In the lab, YS (Fm-3m) shows a = 5.496 Å (cubic). rock-salt YS (Fm3̄m) was studied in r2SCANh, where its lattice constant a equals 5.518 Å.
monoclinic double perovskite Sr₂YNbO₆ was studied in HSE06+D3, where its lattice constant a equals 5.740 Å, its b lattice parameter equals 5.823 Å, its c equals 9.958 Å and its crystallographic angle β equals 125.01 °.
As measured, NaInSe2 (R-3m) has a = 3.972, c = 20.89 Å (powder, X-ray diffraction). Within LAK, NaInSe₂ (R3̄m) is found to have a lattice constant a of 4.049 Å and a c of 20.852 Å.
Experiment gives Tm2ZnS4 (Pnma) a = 13.308, b = 7.769, c = 6.285 Å (diffraction, on the paper's own axes). Within r2SCAN0, Tm₂ZnS₄ (Pnma) is found to have a lattice constant a of 13.285 Å, a b lattice parameter of 7.733 Å and a c of 6.256 Å.
Within LAK, Rb₂Zn₃(SeO₃)₄ (P2₁/c) is found to have a lattice constant a of 14.240 Å, a b lattice parameter of 6.998 Å, a c of 14.813 Å and a crystallographic angle β of 94.43 °.
As measured, TlCuSe2 (I-42d) has a = 5.83 Å (chalcopyrite, 300 K). Within PBE0, chalcopyrite TlCuSe₂ is found to have a lattice constant a of 5.880 Å and a c of 11.885 Å.
Experiment gives AuIn2 (Fm-3m) a = 6.51 Å (CaF2 type). blue gold (AuIn₂) was studied in rVV10, where its lattice constant a equals 6.768 Å.
When Pb7Bi4Se13 (C2/m) is measured, a = 13.991, b = 4.262, c = 23.432 Å (300 K, on the paper's own axes). Within optB88-vdW, Pb7Bi4Se13 (C2/m) is found to have a lattice constant a of 14.255 Å, a b lattice parameter of 4.272 Å, a c of 23.826 Å and a crystallographic angle β of 96.82 °.